* Fr2TeCl6 [Fm-3m, #225]: GGA-PBEsol calculated band gap 2.6 eV
* Ba2CN2Br2 [C2/m, #12], (010) face, 11.5 Å film: HSEsol calculated band gap 4.0 eV
* Ti2TaMo6 [C2/m], (010) surface, 19.8 Å film: GGA-PBEsol calculated band gap 0.0 eV
* ordered Hf0.25Zr0.25Ti0.5O2 [P2, #3]: r²SCAN calculated band gap 3.5 eV
* α-elemental chromium, (311) face, 5.5 Å film: HSE calculated band gap 0.0 eV; vs expt.: bulk Cr (Im-3m): band gap = 0 eV (a metal, no gap)
* La4N2SSe2 [C2/m, #12]: GAM calculated band gap 1.2 eV
* ordered Hf0.6Zr0.4C [I4/mmm, #139], (110) face, 6.9 Å film: HSE calculated band gap 0.0 eV
* HfNb2Te6 [C2/m, #12]: vdW-DF3-opt1 calculated band gap 0.0 eV
* Sr2OsH6 [Fm-3m, #225], (110) face, 10.7 Å film: HSE calculated band gap 2.7 eV
* Y2SnC [R-3m], (11-20) surface, 3.6 Å film: GGA-PBEsol calculated band gap 0.0 eV
* ordered Sc0.75In0.25N [I4/mmm, #139]: HSE calculated band gap 1.6 eV
* SrMgAg5, (100) film, about 7 Å thick: BLYP calculated band gap 0.0 eV